compound & space group & system & measured & theory & remark & formation energy [eV per atom] \\
\hline
ordered Na$_{0.5}$Li$_{0.5}$FeF$_3$ & No. 38 & - & - & PBEsol & - & -2.22 \\
HfSi$_4$Ti$_2$V & No. 25 & - & - & PBEsol & - & -0.51 \\
MnNiF4 & P4/nbm & - & - & vdW-DF2 & - & -2.46 \\
KLiTa2O6 & R32 & - & - & r2SCAN & - & -2.86 \\
LuO$_6$Pb$_2$V & No. 123 & - & - & revTPSS & doubtful: it includes the strain energy of another functional's geometry & -2.01 \\
SnReS4 & - & sheet & - & PBE & - & -0.19 \\
Al$_6$CoPt$_5$ & No. 65 & - & - & PET-OMat-S (machine-learned potential) & - & -0.88 \\
NiSi & No. 216 & - & NiSi (Pnma): formation enthalpy = -86.3 kJ/mol & LAK & doubtful: it includes the strain energy of another functional's geometry & 0.46 \\
AgSiY & No. 189 & - & - & PBEsol & - & -0.69 \\
cubic Br$_3$GeRb & No. 221 & - & - & TPSS & - & -1.17 \\
ordered Sn$_{0.25}$Si$_{0.75}$ & No. 146 & - & - & PBEsol & doubtful: it includes the strain energy of another functional's geometry & 0.10 \\
O$_4$SiZr & No. 216 & - & O4SiZr (phase not stated): formation enthalpy = -2034.7 kJ/mol (298 K) & LAK & doubtful: it includes the strain energy of another functional's geometry & -3.27 \\
Al$_5$CuIrNi$_3$ & No. 99 & - & - & SevenNet-0 (machine-learned potential) & - & -0.65 \\
ordered Zr$_{0.5}$Ti$_{0.5}$Si$_{0.5}$Ge$_{0.5}$ & No. 25 & - & - & PBEsol & - & -0.59 \\
As$_2$Ga$_3$Sb & No. 8 & - & - & r2SCAN & - & -0.35 \\
CdNiS$_2$ & No. 160 & - & - & PW91 & doubtful: it includes the strain energy of another functional's geometry & -0.35 \\
Li$_2$O$_6$SbTa & No. 148 & - & - & SevenNet-0 (machine-learned potential) & - & -2.21 \\
NiSi$_2$Ti & No. 123 & - & - & PBEsol & - & -0.60 \\
S$_{10}$Ta$_3$V & No. 6 & - & - & revPBE & - & -0.66 \\
Pb4SSe3 & Imma & - & - & PBEsol & - & -0.57 \\
InAlAs2 & P3m1 & - & - & PET-OMat-S (machine-learned potential) & - & -0.33 \\
O$_3$PbRe & No. 186 & - & - & PW91 & doubtful: it includes the strain energy of another functional's geometry & -1.14 \\
O$_8$Si$_2$SnZr & No. 71 & - & - & revTPSS & doubtful: it includes the strain energy of another functional's geometry & -2.50 \\
MnS$_2$Sn & No. 12 & - & - & PET-OMat-S (machine-learned potential) & - & -0.44 \\